Computed values

crystal, space group, system, functional, remark, result, experimental value
In2Ga3AlN6, No. 156, -, sX-LDA, -, calculated energy band gap 1.41 eV, -
CdHfN2, No. 166, -1.6% biaxial strain parallel to (0001), DFT (r2SCAN), doubtful: two programs disagree under PBEsol, ε(0) 54.0, -
Ag2HgSnSe4, No. 121, -, DFT (PBEsol), -, volume 27.3 A^3/atom, Ag2HgSnSe4 (Pmn21): volume = 27.13 Å³/atom (diffraction)
Sr2Zn4AlInSi2, No. 5, -, AM05, -, calculated energy band gap 0.00 eV, -
Ir5Pt, No. 123, -, DFT (r2SCAN), -, N(E) within ~0.4 eV of E_F 1.004 states/eV per atom, -
Nb8AgPd3, No. 12, -, MACE-MPA-0 (machine-learned potential), -, shear sound speed (polycrystalline) 2.456 km/s; Debye temperature from elastic wave velocities 318.3 K, -
Mg2HgI6, C2/m, -, hybrid DFT (HSE06), -, calculated lowest direct bandgap 2.339 eV, -
Zr2N, No. 141, -, rev-vdW-DF2, -, volume 16.3 A^3/atom, -
CaPb2SnTe4, No. 10, "ε_[001] = +1.2%, uniaxial", hybrid DFT (HSE06), -, volume 33.8 A^3/atom, -
Ba4Hf3O10, No. 139, at p = 2 GPa, DFT (r2SCAN), -, ε(0) 29.7, -
Au5Pt, No. 123, -, DFT (LDA), -, N(E) within ~0.2 eV of E_F 0.362 states/eV per atom, -
Zr4CuRh, P4/mmm, -, DFT (r2SCAN), -, N(E) within ~0.4 eV of E_F 0.738 states/eV per atom; highest Γ-point phonon frequency of the simulation cell 223.9 1/cm, -